DFT results

Si8C7Ge in P3m1, no. 156 by DFT-PBE -> electronic DOS in a window of about ±0.4 eV centered on the Fermi energy 0.108 states/eV per atom
PdNi3GeSi3 in Pm, no. 6 by DFT (LDA) -> electronic DOS in a window of about ±0.2 eV centered on the Fermi energy 0.307 states/eV per atom
zirconium diselenide (ZrSe2), atomically thin sheet by DFT-r2SCAN -> calculated band gap Eg 0.82 eV
A15 Ta3Au, +0.75% biaxial strain in the (001) plane by DFT-PBEsol -> electronic DOS in a window of about ±0.2 eV centered on the Fermi energy 1.403 states/eV per atom, energy difference ΔE with respect to the unstrained lattice 2.816 meV atom⁻¹, mean in-plane stress σ∥ (positive = tensile) 3.465 GPa
MgSnCSe in R3m by DFT-HSE06 -> calculated minimum direct band gap 0.187 eV
Al4Se3S in P3m1, no. 156, on the lattice of Ga4Se3S by PBE+D3(BJ) -> wavenumber of the lowest-lying optical phonon at the Brillouin zone centre (negative if imaginary) 27.15 1/cm
AuHgPb8 in C222, no. 21, on the lattice of AuHgSn8 by DFT-r2SCAN -> calculated band gap Eg 0.00 eV
D019 yttrium trialuminide, -2.4% biaxial strain in the (0001) plane by PET-OMAD-S (machine-learned potential) -> wavenumber of the lowest-lying optical phonon at the Brillouin zone centre (negative if imaginary) 127.3 1/cm
Ti2PtPdSi2 in Pmn21, no. 31, -2.4% uniaxial strain along [001] by DFT-PBE -> energy difference ΔE with respect to the unstrained lattice 7.542 meV atom⁻¹, uniaxial stress (tension positive) -6.741 GPa
Zr2Ni in I4/mcm, no. 140 by DFT-PBEsol -> volume per atom 17.7 Å3/atom [measured: volume = 18.32 Å³/atom (diffraction)]
FeCoSi4 in Imma, no. 74 by WC -> electronic DOS in a window of about ±0.4 eV centered on the Fermi energy 0.587 states/eV per atom
Sr2PdO3 in Immm, -0.75% biaxial strain in the (100) plane by DFT-PBE -> volume per atom 15.4 Å3/atom [measured: unstrained Sr2PdO3 (Immm): volume = 15.05 Å³/atom (diffraction)]
TaBiV2O10 in Pm, no. 6 by CHGNet 0.3.0 (machine-learned potential) -> wavenumber of the lowest-lying optical phonon at the Brillouin zone centre (negative if imaginary) -208.3 1/cm
CdMnSSe in R3m, no. 160 by SevenNet-0 (machine-learned potential) -> K0 72 GPa
PdNiGe in Pmn21, no. 31 by DFT-PBE -> calculated band gap Eg 0.00 eV
θ-tantalum nitride in P-6m2, no. 187, -3% biaxial strain in the (0001) plane by MACE-MPA-0 (machine-learned potential) -> energy difference ΔE with respect to the unstrained lattice 50.67 meV atom⁻¹, mean in-plane stress σ∥ (positive = tensile) -25.84 GPa
cubic perovskite calcium zirconate by DFT-r2SCAN -> ΔHf -3.40 eV atom⁻¹ [measured: CaZrO3 (Pnma): formation enthalpy = -1776 kJ/mol (powder, 298.15 K, hydrofluoric acid solution calorimetry)]
CoCdZn4O6 in R3, no. 146 by DFT (LDA) -> maximum spin magnetic moment on a single atom 2.457 μB
Ba3GeTe4 in Pm-3m, no. 221 by HSE06@PBE (remark: doubtful: the k-mesh, or the interpolation on it, may be too coarse) -> calculated minimum direct band gap 1.421 eV
cubic strontium titanate in Pm-3m, no. 221, +0.8% uniaxial strain along [111] by DFT-PBE -> volume per atom 12.2 Å3/atom [measured: unstrained SrTiO3 (Pm-3m): volume = 11.91 Å³/atom (diffraction)]
ZrPtS2Se2 in P-3m1, no. 164 by rev-vdW-DF2 (remark: without LO-TO splitting) -> highest phonon wavenumber at q = 0 (without LO–TO splitting) 322 1/cm
MgSn2O5 in Cmcm, no. 63, at 5 GPa by DFT-PBEsol (remark: doubtful) -> directional harmonic mean hole mass ⟨1/mh*⟩⁻¹ 1.397 m₀
tungsten triselenide (WSe3) in P4/nmm, no. 129 by DFT-r2SCAN (remark: doubtful) -> electronic DOS in a window of about ±0.2 eV centered on the Fermi energy 0.290 states/eV per atom
LaRu3Sn2 in P6/mmm by PBE+rVV10L -> calculated band gap Eg 0.00 eV